Calculated properties

At the RPBE level, rhombohedral S1 Se1 Sn1 (space group R3m) (keeping the MoSSe lattice) shows a DOS near E_F (about ±0.2 eV) of 0.557 states/eV per atom and an average band velocity magnitude at E_F of 7.554 10⁵ m/s.

According to PBEsol, cubic Ba2LaTaO6 (barium lanthanum tantalum oxide) (space group Fm-3m) has a calculated E_g of 3.40 eV.

According to PBE, orthorhombic CoZn2O3 (cobalt zinc oxide) (space group Cmc21) (magnetic ordering: ferromagnetic) has an atomic volume of 12.2 A^3/atom.

At the PBEsol level, ZrTiS4 (space group R-3m) shows a ΔE_f of -1.22 eV per atom.

According to LDA, a two-dimensional crystal of MoSe2 (molybdenum selenide) has an average in-plane Young's modulus of the sheet of 118.5 N/m.

Measurements on BiI3 (R-3) find a smallest direct gap of 1.96 eV (single crystal, spectroscopic ellipsometry). At the HSE06@PBE level, trigonal BiI3 (bismuth iodide) (space group P-3) shows a calculated lowest direct bandgap of 3.137 eV.

According to LDA, CdZnTe2 (space group P-4m2) has a calculated E_g of 0.71 eV.

In experiments on LaAlO3 (R-3c), the band gap is 5.6 eV (single crystal, optical measurement). According to HSE06@PBE, LaAlO3 (space group Imma) has a calculated lowest direct bandgap of 5.673 eV.

Experiment gives BaSe (Fm-3m) a band gap of 3.42 eV (NaCl structure, 2 K, indirect, X-Gamma). According to LDA, rock salt BaSe (space group Fm-3m) has a calculated E_g of 1.71 eV.

At the LDA level, hexagonal Na2Pt intermetallic (space group P63/mmc) (ε_biax = +1.5% in the (10-10) plane) shows an atomic volume of 19.6 A^3/atom.

Measurements on unstrained NaNbO3 (R3c) find a volume of 11.93 Å³/atom (84 K, diffraction). At the SevenNet-0 (machine-learned potential) level, N-phase NaNbO3 (under uniaxial strain of -1.5% in the [0001] direction) shows an atomic volume of 12.5 A^3/atom.

According to PBE, trigonal WMoN2 (tungsten molybdenum nitride) (space group P3m1) has a DOS near E_F (about ±0.4 eV) of 0.696 states/eV per atom.

According to SevenNet-0 (machine-learned potential), tetragonal O4 Si1 Sn1 (space group I-4m2) has an elastic modulus C11 of 269.5 GPa, an elastic modulus C12 of 107.8 GPa, an elastic modulus C13 of 146.9 GPa, an elastic modulus C33 of 246.4 GPa and an elastic modulus C44 of -175.2 GPa.

According to PBEsol, ScNi2 (space group Fd-3m) (-1% biaxial strain in the (001) plane) has a crystallographic density D_x of 6.882 g/cc, a mean NN distance of 2.524 Å, a minimum distance from Ni to its nearest neighbors of 2.385 Å, a largest Ni–ligand distance in the first coordination shell of 2.410 Å and a lattice strain Δd/d_0 of the (001) planes of 1.109 %.

According to PBEsol, Cu2InAlO4 (space group Imm2) has a cell length a of 3.057 Å, a cell parameter along the b axis of 22.75 Å, a lattice constant c of 5.418 Å, a crystallographic density D_x of 5.867 g/cc, a mean NN distance of 1.884 Å and a minimum distance from In to its nearest neighbors of 2.141 Å.

According to WC, monoclinic BaSb2 (barium antimonide) (space group P21/m) has a DOS near E_F (about ±0.2 eV) of 0.166 states/eV per atom.

According to PBEsol, PNbO4 (space group Cmmm) (remark: doubtful) has a DOS near E_F (about ±0.2 eV) of 0.082 states/eV per atom.

According to PBEsol, SnCdSeTe (space group R3m) has a crystallographic density D_x of 6.827 g/cc, a mean NN distance of 2.927 Å, a cell length a of 4.250 Å, a lattice constant c of 20.41 Å and an average of the 6 shortest interatomic distances from the Cd site of 2.934 Å.

At the LDA level, cubic MgScAgTl intermetallic (space group F-43m) shows a DOS(E_F) of 0.372 states/eV per atom and an average band velocity magnitude at E_F of 6.866 10⁵ m/s.

At the PBEsol level, tetragonal PbAl2ZrO6 (lead aluminum zirconium oxide) (space group P4/mmm) shows a bulk modulus B_0 of 206 GPa.

At the PBEsol level, β-Ga2O3 (space group C2/m) (-1.2% biaxial strain in the (001) plane) shows an elastic strain energy of 3.665 meV per atom and an average in-plane stress (tensile positive) of -3.798 GPa.

As measured, Li9Ge4 (Cmcm) has a volume of 16.61 Å³/atom (diffraction). According to PET-OMAD-S (machine-learned potential), hexagonal Li9Ge4 (lithium germanide) (space group P63/mmc) has an atomic volume of 15.2 A^3/atom.

At the PET-OMat-S (machine-learned potential) level, tetragonal MoFeGa2Ge2 (molybdenum iron gallium germanide) (space group P-4m2) shows a lowest zone-center optical phonon frequency (negative if imaginary) of 55.05 1/cm.

As measured, ScN (Fm-3m) has a highest zone-centre phonon of 340.7 cm⁻¹ (film, spectroscopic ellipsometry). At the PET-OMat-S (machine-learned potential) level, rock salt ScN (space group Fm-3m) (ε_biax = -3% in the (001) plane) (remark: without LO-TO splitting) shows a highest phonon wavenumber at q = 0 (without LO–TO splitting) of 371 1/cm.

At the r2SCAN level, monoclinic Sc2TaNbO8 (scandium tantalum niobium oxide) (space group P2) (shear strain of +4.5% between the [010] and [100] directions) shows an elastic strain energy of 5.437 meV per atom and a tangential stress of 3.313 GPa.

At the r2SCAN level, hexagonal HfC (hafnium carbide) (space group P63mc) (ε_biax = -1.5% in the (0001) plane) shows an atomic volume of 15.5 A^3/atom.

According to PET-MAD-S 1.6 (machine-learned potential), RbLiGe2 (space group Imm2) (remark: without LO-TO splitting) has a highest phonon wavenumber at q = 0 (without LO–TO splitting) of 352 1/cm.

According to revPBE, cuprite (Cu2O) has a lowest zone-center optical phonon frequency (negative if imaginary) of 76.97 1/cm.

In experiments on GaAlO3 (alloy, R-3c), the band gap is 6.45 eV (film, XPS energy-loss onset). According to PBE, rhombohedral GaAlO3 (gallium aluminum oxide) (space group R3c) (ε_biax = -1.5% in the (10-10) plane) has a calculated E_g of 4.05 eV.

According to r2SCAN, triclinic Li4Ti3Cr2O12 (lithium titanium chromium oxide) (space group P-1) has a magnetization M of 0.19 μB per atom.

Experimentally, unstrained GaSe (R3m) has a band gap of 2.0 eV. According to rev-vdW-DF2, γ-GaSe (space group R3m) (+1.2% biaxial strain in the (0001) plane) has a calculated lowest direct bandgap of 0.377 eV.

According to r2SCAN, a two-dimensional crystal of Ge2 S1 Se1 (remark: doubtful: it relaxed to a cell whose proportions differ from the given one's by over 8%) has an IP of 5.31 eV.